Calculated properties

We ran PBE on ScZrCu2Si4 (P4mm) and found that its volume is 15.6 Å³ per atom.
We ran PBE on lutetium tantalate (P2/c, no. 13) and found that its density is 9.239 g/cm³, its mean distance to the nearest neighbour is 1.983 Å, its lattice constant a is 5.006 Å, its lattice constant b is 5.755 Å, its lattice constant c is 5.248 Å and its β of the conventional cell is 93.29 °. As measured, LuTaO4 (P2/c) has a = 5.237, b = 5.424, c = 5.058 Å (M'-type fergusonite, P2/a, ceramic, P2/a setting, powder XRD, on the paper's own axes). As measured, LuTaO4 (phase not stated) has a density of 9.75 g/cm³.
When 3R-niobium disulphide (R3m, no. 160) is calculated with r2SCAN+rVV10, the volume is 19.6 Å³ per atom.
When arsenic on the sulfur site in a sheet of Al₄SSeTe₂ (substitution level 1/4) is calculated with HSE06 (remark: doubtful), the ionization energy is 5.55 eV.
We ran PBE on palladium at a substitutional site in 3C-elemental silver (substitution level 1/27) (remark: doubtful: it includes the strain energy of another functional's geometry) and found that its substitution energy is -0.14 eV.
When a 2D form of HfSe₄Ta (in-plane strain εxx = εyy = -3%) is calculated with r2SCAN, the density of states within about 0.4 eV of the Fermi level is 0.330 states/eV per atom.
When AsC₁₁Si₆Ti₆ (Cm, no. 8) (far configuration) is calculated with PET-OMat-S (machine-learned potential), the interaction energy of the pair (negative for attraction) is -1.159 eV.
We ran LDA on AlInPSb (Cm, no. 8) and found that its volume is 26.4 Å³ per atom.
We ran PBEsol on a neutral oxygen interstitial defect in Ag₅CuSn₂ (Pmm2, no. 25) (vs. pure elements, 32 atoms/cell) and found that its formation energy is -0.41 eV.
We ran PBE+D3(BJ) on iodine on the selenium site in NbS₂Se₂W (P6̄m2, no. 187) (substitution level 1/8) (remark: doubtful) and found that its density of states within about 0.4 eV of the Fermi level is 0.301 states/eV per atom.
When the (11-20) surface of NiCu (P-6m2) (8.6 Å film) is calculated with PBEsol, the density of states within about 0.2 eV of the Fermi level is 1.197 states/eV per atom and the largest spin moment on one atom is 0.486 μB.
When lead on the gallium site in GaIn₃N₄ (P3m1, no. 156) (substitution level 1/4) is calculated with SCAN, the calculated gap between filled and empty levels is 0.000 eV.